Calculated properties

| Compound | Space group | measured | Theory | Remark | Result |
|---|---|---|---|---|---|
| Mn3OF6 | No. 1 | - | r²SCAN+U | - | calculated smallest direct gap 0.67 eV |
| Rb2Y2ZrS6 | No. 12 | - | r²SCAN+rVV10 | - | calculated smallest direct gap 2.56 eV |
| KNaMg2Cl6 | No. 15 | - | HSE06 | - | calculated smallest direct gap 6.08 eV; calculated band gap with SOC 6.06 eV |
| MgNiPdF6 | P42nm | - | HSE06 | - | calculated smallest direct gap 4.01 eV |
| LiPr(SO4)2 | No. 14 | - | HSE06 | 4f levels left out | calculated smallest direct gap 7.22 eV |
| Na2ZnTiO4 | No. 82 | - | HSE06 | - | calculated smallest direct gap 5.78 eV; calculated band gap with SOC 5.16 eV |
| TeO3 | Pna21 | TeO3 (VF3-type rhombohedral (phase I, beta-TeO3), R-3c): band gap 3.25 eV (powder) | HSE06 | - | calculated smallest direct gap 2.79 eV; calculated band gap with SOC 2.70 eV; calculated smallest same-k valence-to-conduction gap with SOC 2.80 eV |
| Ba2Ga(OH)7 | C2/c | - | HSE06 | - | calculated smallest direct gap 5.85 eV; calculated band gap with SOC 5.85 eV |
| Ruddlesden–Popper Sr2FeO3F | - | - | HSE06 | - | calculated smallest direct gap 3.89 eV |
| α-trilithium hexahydroaluminate | - | - | HSE06 | - | calculated smallest direct gap 4.92 eV; calculated band gap with SOC 4.67 eV |
| Mn2CrO5 | No. 13 | - | HSE06 | - | calculated smallest direct gap 1.83 eV |
| LiPbSbS3 | No. 11 | - | r2SCAN | - | calculated smallest direct gap 1.19 eV; calculated band gap with SOC 0.96 eV |